compound & space group & functional & volume [Å3/atom] & observed \\
\hline
ScCuGe & F-43m & r2SCAN meta-GGA & 17.2 & - \\
PbCoCl4 & I-42d & r2SCAN+U & 28.1 & - \\
trigonal Ga2Ni7O10 & P-3m1, no. 164 & r2SCAN+U & 9.9 & - \\
orthorhombic Be2NF & Ima2, no. 46 & DFT (PBE) & 9.6 & - \\
SrBi2F8 & R-3m & PBE0 & 13.9 & - \\
monoclinic La2Ag2Cs2BrCl9 & C2, no. 5 & r2SCAN meta-GGA & 29.2 & - \\
PtF4 & Cmce & r2SCAN+rVV10 & 11.7 & PtF4 (Fdd2): volume = 12.71 Å³/atom (293 K, diffraction) \\
orthorhombic perovskite CoCaO3 & - & r2SCAN meta-GGA & 10.5 & - \\